DFT results

Within WC, VTa2C3 in P-3m1 is found to have a calculated bandgap energy of 0.00 eV.
Pd2MnSb in Fm-3m (lattice parameters set to MnNi2Sb values) was studied in GGA-PBE, where its calculated bandgap energy equals 0.00 eV.
TiNbHf2O8 in P-42m was studied in LDA, where its calculated bandgap energy equals 0.00 eV.
ordered InTe0.25Se0.5S0.25 in P3m1 (uniaxial strain ε = -3.6% along [1-100]) was studied in PBE+D3(BJ) (remark: doubtful: the gap is so narrow that the bands may be crossed or inverted), where its calculated bandgap energy equals 0.03 eV.
Sn2Ni2Cu3Ag in Amm2 (under an applied pressure of 16 GPa) was studied in SCAN, where its calculated bandgap energy equals 0.00 eV.
Within PBE0@PBE, AlBN2 in Aem2 is found to have a calculated bandgap energy of 4.17 eV.
CaPCl in I4mm was studied in optB88-vdW, where its calculated bandgap energy equals 0.00 eV.
HgSWO6 in P-421m was studied in LDA, where its calculated bandgap energy equals 1.71 eV.
Mo2WTa2C5 in P3m1 (+3% biaxial strain parallel to (0001), zero out-of-plane strain) was studied in vdW-DF-C09, where its calculated bandgap energy equals 0.00 eV.
cubic sodium bismuthide was studied in B3LYP, where its calculated bandgap energy equals 0.61 eV. In experiments on Na3Bi (6-layer polytype, P63/mmc), the band gap is 0.07 eV (film, 3 layers, 4.5 K, scanning tunnelling spectroscopy).
MnCoPt in I4mm (+1.5% biaxial strain in the (100) plane, other dimensions held) was studied in GGA-PBEsol, where its calculated bandgap energy equals 0.00 eV.
1T-hafnium diselenide in P-3m1 was studied in HSE, where its calculated bandgap energy equals 0.92 eV. Measurements on it find a band gap of 1.22 eV (CdI2-type layered hexagonal, single crystal, 300 K, optical absorption).
Within HSE, ordered BiTe0.5Se0.5 in P3m1 (remark: doubtful: the step to a band edge, which was taken from another method's bands, may not hold here) is found to have a calculated bandgap energy of 0.16 eV.
Within HSE06@PBE, SiGe2N4 in P21/m (under an applied pressure of 8 GPa) is found to have a calculated bandgap energy of 4.86 eV.
SnW2NbSi5 in Cm was studied in rev-vdW-DF2, where its calculated bandgap energy equals 0.00 eV.
Ba4PdO6 in R-3c (+2.4% biaxial strain in the (10-10) plane, other dimensions held) was studied in HSE06@PBE, where its calculated bandgap energy equals 2.89 eV.